{"compound": "Mg2SbSe2", "space_group": "#194", "method": "PBE+D3(BJ)", "computed E_gap [eV]": 0.00}
{"compound": "GaInN2", "space_group": "#115", "system": "+4.5% uniaxial strain along [001]", "method": "GW (G₀W₀@PBE)", "computed E_gap [eV]": 0.70, "expt.": "In0.5Ga0.5N (alloy, wurtzite, P63mc): band gap 1.75 eV (film, 295 K, optical absorption)"}
{"compound": "Nb5Si3", "space_group": "#140", "system": "+2% biaxial strain in the (001) plane", "method": "SCAN", "computed E_gap [eV]": 0.00, "expt.": "unstrained Nb5Si3 (I4/mcm): band gap 0 eV (metallic, no gap)"}
{"compound": "cadmium dolomite (CdMgC2O6)", "system": "+3.6% shear strain between [1-100] and [0001]", "method": "GLLB-SC", "computed E_gap [eV]": 6.12}
{"compound": "Ir3Te5Se", "space_group": "Cm", "system": "+0.8% biaxial strain in the (010) plane", "method": "DFT (PBE)", "computed E_gap [eV]": 0.00}
{"compound": "K2NiF4-type Ca2SiO4", "system": "-1% biaxial strain in the (110) plane", "method": "HSE06@PBE", "computed E_gap [eV]": 6.45}
{"compound": "Ti2P4Te", "space_group": "#187", "system": "on the lattice of Ti2P4Se", "method": "DFT (LDA)", "computed E_gap [eV]": 0.00}
{"compound": "Ga5As3Sb2", "space_group": "#44", "method": "PBE0", "computed E_gap [eV]": 1.01, "expt.": "GaAs0.6Sb0.4 (alloy, F-43m): band gap 0.95 eV (298 K, E0 transition; flash-evaporated films and bulk samples, optical measurement)"}
{"compound": "YGaAl2N4", "space_group": "P3m1", "method": "PW91", "computed E_gap [eV]": 1.85}
{"compound": "AlGaIn2As4", "space_group": "#115", "system": "on the lattice of In2GaAlSb4", "method": "B3PW91", "computed E_gap [eV]": 0.00}
{"compound": "Al8Te4Se3S", "space_group": "#156", "system": "-3.6% biaxial strain in the (0001) plane", "method": "DFT (LDA)", "computed E_gap [eV]": 0.60}
{"compound": "PdS2", "space_group": "P-3m1", "system": "at 3 GPa", "method": "DFT (LDA)", "computed E_gap [eV]": 0.00, "expt.": "PdS2 (Pbca) at ambient pressure: band gap 0.7 eV"}
{"compound": "As2AlB3N6", "space_group": "#156", "method": "DFT (PBE)", "computed E_gap [eV]": 0.00}
{"compound": "YSc2N3", "space_group": "P-3m1", "method": "hybrid DFT (HSE06)", "remark": "doubtful: the step to a band edge, which was taken from another method's bands, may not hold here", "computed E_gap [eV]": 0.91}
{"compound": "ZnMgO2", "space_group": "#65", "system": "started as Cmmm (form 1)", "method": "LDA (VWN)", "computed E_gap [eV]": 1.92, "expt.": "ZnMgO2 (alloy, P63mc): band gap 4.5 eV (film)"}
{"compound": "Ru4GeSi3", "space_group": "#146", "system": "-1% biaxial strain in the (0001) plane", "method": "HSE06@PBE", "remark": "doubtful: the step to a band edge, which was taken from another method's bands, may not hold here", "computed E_gap [eV]": 0.23}